DFT results

| Crystal | Symmetry | Case | Functional | Remark | Result | experimental value |
|---|---|---|---|---|---|---|
| InGa$_4$P$_2$Sb$_3$ | R3m | 2 GPa | DFT (PBEsol) | - | N(E) within ~0.2 eV of E$_F$ 0.031 states/eV per atom | - |
| MgZnHfTiN$_4$ | P2/m | - | DFT (r2SCAN) | doubtful: two programs disagree under PBEsol | harmonic average of the effective mass of holes over crystal directions 0.787 m₀ | - |
| BiGaO$_2$S | P4mm | - | DFT-LDA | - | cell volume per atom 15.8 A^3/atom | - |
| InAlP$_2$ | P$\bar{4}$m2 | (110) in-plane biaxial strain of +1% | DFT (r2SCAN) | - | unit-cell parameter a 4.013 Å; c-axis length 5.747 Å; crystal density 3.657 g/cc; average nearest-neighbor distance 2.433 Å; minimum distance from Al to its nearest neighbors 2.395 Å; longest Al–X distance (X = first-shell neighbor) 2.395 Å | - |
| bct Si | I4/mmm | at 4 GPa | SCC-DFTB (tight binding) | - | cell volume per atom 20.7 A^3/atom | Si (Fd-3m) at ambient pressure: volume 20.02 Å³/atom (diffraction) |
| GaAl5P6 | P-4m2 | at 1 GPa | GLLB-SC | - | calculated band gap 2.70 eV | - |
| Ti$_2$C | P4$_2$/mnm | - | DFT (r2SCAN) | - | phonon-induced electrical resistivity parallel to the basal plane at 300 K 31.06 μΩ-cm; phonon resistivity ρ$_{ph}$ parallel to c at T = 300 K 20.42 μΩ-cm; electron-phonon mass enhancement parameter λ 0.381; mean free path l$_e$ of conduction electrons at 300 K 4.600 nm | - |
| Cu$_6$Al$_2$B | Fm$\bar{3}$m | - | DFT (PBEsol) | - | ΔE$_f$ 0.02 eV per atom | - |